First-principles data

Compound; Symmetry; System; Theory; V/N [Å^3/atom]; experimental value
Ca3GaO; Pm-3m; -; PBEsol; 21.2; -
Ti6Al3C2N; Cm; -; OFR2; 13.5; -
ZnAg2SiTe4; I-4, No. 82; -; PET-OMat-S (machine-learned potential); 30.7; -
Mn3V2Hf; P4/mmm, No. 123; -; PBEsol; 12.6; -
Ga3AlSb2As2; Fmm2; -; WC; 25.8; -
LiO; C2/m, No. 12; -3.6% [010] uniaxial strain; LDA; 8.5; unstrained LiO (P63/mmc): volume = 8.47 Å³/atom (diffraction)
α-B6O; -; 4 GPa; PBEsol; 7.2; B6O (R-3m) at ambient pressure: volume = 7.34 Å³/atom (diffraction)
Pb2SnTa9; C2/m, No. 12; -; r2SCAN; 18.9; -
In3Hg6Nb2Ta; Cmmm, No. 65; -; PBEsol; 21.5; -
AlGa3N2P2; Cm, No. 8; -; r2SCAN; 15.2; -
La2Ag4ZnIn3; Amm2; -; r²SCAN+SOC; 23.7; -
LiCO3; R-3c, No. 167; -; MS2; 9.5; -
HfBa6O8; Fm-3m, No. 225; -; PBEsol; 20.2; -
SnAu4Pd; C2/m, No. 12; (010)-plane biaxial strain: +1.5%; r2SCAN; 18.0; -
ZrNaKCl6; I-4, No. 82; -; PBEsol; 26.8; -
Al3BN2P2; P-4m2, No. 115; 12 GPa; optB88-vdW; 12.4; -